Formula & Space group & System & Theory & Remark & Result & observed \\
\hline
InAg₃Li₄S₄ & P4̄3m, no. 215 & - & DFT-LDA & - & electron band mass 0.54 m₀ & - \\
TaWCN & P3m1 & - & PET-OMAD-S (machine-learned potential) & without LO-TO splitting & highest Γ-point phonon frequency 691 1/cm & - \\
Cd₄Te₃Se & P4̄3m, no. 215 & +1% (111) biaxial strain, out-of-plane dimension fixed & GLLB-SC & - & calculated minimum direct band gap 1.029 eV & - \\
W3MoS6Se2 & P3m1 & +1.5% uniaxial strain along [11-20] & GFN1-xTB (tight binding) & - & calculated band gap E_g 0.58 eV & - \\
Ge₃Si & P6̄m2, no. 187 & under uniaxial strain of -2% in the [0001] direction & GFN1-xTB (tight binding) & - & average volume per atom 23.5 A^3/atom & - \\
hexagonal barium titanium oxide & P6₃/mmc, no. 194 & under uniaxial strain of -1% in the [0001] direction & SevenNet-0+D3(BJ) (machine-learned potential) & - & average volume per atom 13.3 A^3/atom & unstrained BaTiO3 (P63/mmc): volume = 13.21 Å³/atom (296 K, diffraction) \\
MoTe₂ (molybdenum(IV) telluride) & - & nanosheet & r²SCAN+rVV10+SOC & - & calculated minimum direct band gap 1.035 eV & - \\
Y₂AlVO₇ & Cm, no. 8 & - & PET-OMat-S+D3(BJ) (machine-learned potential) & - & average volume per atom 14.2 A^3/atom & - \\